DFT-PBEsol gives orthorhombic NbAsS (Immm) (uniaxial [001] strain of +1.5%) a lattice constant a of 3.446 Å, a lattice constant b of 4.947 Å, a lattice constant c of 12.04 Å, a density of 6.468 g/cm³, a mean distance to the nearest neighbour of 2.506 Å and a shortest distance from S to its first shell of neighbours of 2.552 Å. DFT-r2SCAN gives trigonal Ga3AlAsSb3 (P3m1) (uniaxial [11-20] strain of -3%) a lattice constant a of 4.251 Å, a lattice constant c of 14.09 Å, a density of 5.197 g/cm³, a mean distance to the nearest neighbour of 2.564 Å, a shortest distance from As to its first shell of neighbours of 2.470 Å and a longest distance from As to its first shell of neighbours of 2.573 Å. DFT-PBEsol predicts that Th3N4 (R-3m) has a lattice constant a of 3.854 Å, a lattice constant c of 26.92 Å, a density of 10.82 g/cm³ and a mean distance to the nearest neighbour of 2.392 Å. In experiments on it, a = 3.871, c = 27.385 Å (hR7) and the density is 10.5 g/cm³ (rhombohedral, theoretical (full) density). DFT-r2SCAN gives wurtzite zinc monoselenide a lattice constant a of 3.999 Å, a lattice constant c of 6.571 Å, a density of 5.267 g/cm³, a mean distance to the nearest neighbour of 2.453 Å and a mean distance from Se to its 4 nearest neighbours of 2.454 Å. Measurements on it find a = 4.003, c = 6.54 Å (single crystal) and a density of 5.266 g/cm³ (wurtzite). DFT-r2SCAN gives Y2IrAuC (P4/mmm) a lattice constant a of 5.009 Å, a lattice constant c of 3.833 Å, a density of 9.996 g/cm³ and a mean distance to the nearest neighbour of 2.399 Å. DFT-r2SCAN predicts that orthorhombic YAgGa2Al (F222) has a lattice constant a of 5.844 Å, a lattice constant b of 5.848 Å, a lattice constant c of 11.08 Å, a density of 6.372 g/cm³, a mean distance to the nearest neighbour of 2.629 Å and a mean distance from Ag to its 8 nearest neighbours of 2.760 Å. DFT-r2SCAN predicts that wurtzite aluminium nitride (P6_3mc) has a lattice constant a of 3.107 Å, a lattice constant c of 4.979 Å, a density of 3.271 g/cm³, a mean distance to the nearest neighbour of 1.888 Å, a shortest distance from Al to its first shell of neighbours of 1.888 Å and a longest distance from Al to its first shell of neighbours of 1.900 Å. Experiment gives it a = 3.11, c = 4.98 Å (wurtzite) and a density of 3.26 g/cm³ (wurtzite, 300 K). DFT-r2SCAN gives Ba2SrO3 (Cmcm) (at 3 GPa) a lattice constant a of 11.08 Å, a lattice constant b of 6.312 Å, a lattice constant c of 6.398 Å, a density of 6.090 g/cm³, a mean distance to the nearest neighbour of 2.600 Å and a shortest distance from O to its first shell of neighbours of 2.553 Å. DFT-r2SCAN gives PbCl2-type calcium difluoride a lattice constant a of 5.927 Å, a lattice constant b of 3.563 Å, a lattice constant c of 6.972 Å, a density of 3.522 g/cm³, a mean distance to the nearest neighbour of 2.310 Å and a mean distance from F to its 3 nearest neighbours of 2.347 Å. As measured, it has a = 6.018, b = 3.614, c = 7.023 Å (single crystal, single-crystal X-ray diffraction, on the paper's own axes). As measured, CaF2 (Fm-3m) has a density of 3.18 g/cm³ (natural). r2SCAN+D3(BJ) gives hexagonal tantalum(IV) selenide (P-6m2) a lattice constant a of 3.448 Å, a lattice constant c of 25.69 Å, a density of 8.511 g/cm³, a mean distance to the nearest neighbour of 2.591 Å, a shortest distance from Se to its first shell of neighbours of 2.589 Å and a longest distance from Se to its first shell of neighbours of 2.594 Å. When TaSe2 (P-6m2) is measured, a = 3.43, c = 25.55 Å (4H(a)) and the density is 8.665 g/cm³ (4Ha). DFT-r2SCAN predicts that Ga3AlBP5 (R3m) has a lattice constant a of 3.740 Å, a lattice constant c of 46.17 Å, a density of 3.579 g/cm³ and a mean distance to the nearest neighbour of 2.243 Å. DFT-PBEsol predicts that trigonal erbium oxysulphide (P-3m1) has a lattice constant a of 3.733 Å, a lattice constant c of 6.487 Å, a density of 8.454 g/cm³ and a mean distance to the nearest neighbour of 2.346 Å. Measurements on it find a = 3.76, c = 6.552 Å (La2O3 type) and a density of 8.16 g/cm³ (X-ray). rVV10 predicts that trigonal Zr3STe5 (P3m1) has a lattice constant a of 3.958 Å, a lattice constant c of 19.89 Å, a density of 5.808 g/cm³ and a mean distance to the nearest neighbour of 2.860 Å. r2SCAN+D3(BJ) predicts that 1T-stannic selenide (P-3m1) (under 2 GPa) has a lattice constant a of 3.795 Å, a lattice constant c of 5.961 Å, a density of 6.180 g/cm³, a mean distance to the nearest neighbour of 2.697 Å, a shortest distance from Se to its first shell of neighbours of 2.697 Å and a longest distance from Se to its first shell of neighbours of 2.697 Å. Experiment gives SnSe2 (P-3m1) at ambient pressure a = 3.81, c = 6.14 Å (single crystal). Experiment gives SnSe2 (trigonal, P-3m1) at ambient pressure a density of 6.01 g/cm³. DFT-r2SCAN predicts that Ga2Al4N3As3 (P3m1) has a lattice constant a of 3.561 Å, a lattice constant c of 17.70 Å, a density of 4.390 g/cm³ and a mean distance to the nearest neighbour of 2.078 Å. DFT-r2SCAN gives MgGeN2 (P3m1) a lattice constant a of 3.209 Å, a lattice constant c of 5.352 Å, a density of 4.348 g/cm³ and a mean distance to the nearest neighbour of 1.873 Å. As measured, MgGeN2 (Pna21) has a density of 4.41 g/cm³ (X-ray density, X-ray powder diffraction). DFT-HSE06 predicts that rhombohedral ScInS2 (R3m) has a lattice constant a of 3.733 Å, a lattice constant c of 22.62 Å, a density of 4.085 g/cm³, a mean distance to the nearest neighbour of 2.722 Å, a shortest distance from S to its first shell of neighbours of 2.584 Å and a longest distance from S to its first shell of neighbours of 2.597 Å. DFT-r2SCAN predicts that tetragonal TiCoAl (I4mm) has a lattice constant a of 2.820 Å, a lattice constant c of 10.11 Å, a density of 5.525 g/cm³, a mean distance to the nearest neighbour of 2.490 Å, a shortest distance from Ti to its first shell of neighbours of 2.530 Å and a longest distance from Ti to its first shell of neighbours of 3.014 Å. r2SCAN+rVV10 gives hexagonal W2TiMoTe8 (P-6m2) a lattice constant a of 3.586 Å, a lattice constant c of 28.24 Å, a density of 8.090 g/cm³, a mean distance to the nearest neighbour of 2.735 Å, a shortest distance from Te to its first shell of neighbours of 2.729 Å and a longest distance from Te to its first shell of neighbours of 2.749 Å. DFT-r2SCAN gives anti-CdI2-type dititanium monoxide a lattice constant a of 2.953 Å, a lattice constant c of 4.810 Å, a density of 5.108 g/cm³ and a mean distance to the nearest neighbour of 2.139 Å. When it is measured, a = 2.959, c = 4.845 Å (hexagonal) and the density is 5 g/cm³ (hexagonal, X-ray density). DFT-r2SCAN gives orthorhombic KHg2InSe4 (I222) a lattice constant a of 6.962 Å, a lattice constant b of 8.224 Å, a lattice constant c of 8.793 Å, a density of 5.746 g/cm³, a mean distance to the nearest neighbour of 2.636 Å and a shortest distance from Se to its first shell of neighbours of 2.480 Å. DFT-r2SCAN predicts that monoclinic Zn2Sn2As3Sb (C2) (-2.4% (001) biaxial strain) has a lattice constant a of 13.06 Å, a lattice constant b of 5.832 Å, a lattice constant c of 6.079 Å, a density of 5.706 g/cm³, a mean distance to the nearest neighbour of 2.501 Å and a shortest distance from Zn to its first shell of neighbours of 2.443 Å. r2SCAN+D3(BJ) gives YbOCl (R-3m) (at 4 GPa) a lattice constant a of 3.673 Å, a lattice constant c of 26.23 Å, a density of 7.297 g/cm³, a mean distance to the nearest neighbour of 2.369 Å, a shortest distance from Cl to its first shell of neighbours of 2.712 Å and a longest distance from Cl to its first shell of neighbours of 2.712 Å. In the lab, YbOCl (R-3m) at ambient pressure shows a = 3.725, c = 27.84 Å (powder, X-ray diffraction). DFT-r2SCAN predicts that cubic TiRh7 (Fm-3m) has a lattice constant a of 7.617 Å, a density of 11.55 g/cm³ and a mean distance to the nearest neighbour of 2.693 Å. DFT-r2SCAN predicts that rhombohedral NaAlSe2 (R-3m) has a lattice constant a of 3.749 Å, a lattice constant c of 20.60 Å, a density of 4.131 g/cm³ and a mean distance to the nearest neighbour of 2.677 Å. DFT-r2SCAN gives orthorhombic Zr2TiCo6Sn3 (Immm) a lattice constant a of 4.379 Å, a lattice constant b of 6.203 Å, a lattice constant c of 13.14 Å, a density of 8.743 g/cm³ and a mean distance to the nearest neighbour of 2.645 Å. r2SCAN+D3(BJ) gives Hf4ZrS6Se4 (P3m1) a lattice constant a of 3.685 Å, a lattice constant c of 30.04 Å, a density of 6.175 g/cm³ and a mean distance to the nearest neighbour of 2.579 Å. DFT-r2SCAN gives ZrZnSn2 (P4/mmm) (at 1.5 GPa) a lattice constant a of 4.474 Å, a lattice constant c of 4.145 Å, a density of 7.885 g/cm³, a mean distance to the nearest neighbour of 3.050 Å and a mean distance from the Sn site to its 12 nearest neighbours of 3.088 Å. DFT-r2SCAN gives tetragonal Zr3ScAg4 (I4mm) a lattice constant a of 4.908 Å, a lattice constant c of 13.26 Å, a density of 7.798 g/cm³ and a mean distance to the nearest neighbour of 2.905 Å. r2SCAN+rVV10 predicts that hexagonal MoVTe4 (P-6m2) (uniaxial [1-100] strain of -3%) has a lattice constant a of 3.501 Å, a lattice constant c of 14.14 Å, a density of 7.130 g/cm³, a mean distance to the nearest neighbour of 2.688 Å, a shortest distance from Te to its first shell of neighbours of 2.673 Å and a longest distance from Te to its first shell of neighbours of 2.728 Å. DFT-r2SCAN predicts that monoclinic MgCdSeTe (Cc) has a lattice constant a of 8.867 Å, a lattice constant b of 8.864 Å, a lattice constant c of 7.669 Å, a density of 4.625 g/cm³, a mean distance to the nearest neighbour of 2.657 Å and a β of the conventional cell of 125.1 °. DFT-r2SCAN predicts that monoclinic KTlTeSe4 (Cm) has a lattice constant a of 10.67 Å, a lattice constant b of 8.526 Å, a lattice constant c of 5.204 Å, a density of 5.339 g/cm³, a mean distance to the nearest neighbour of 2.721 Å and a β of the conventional cell of 115.5 °.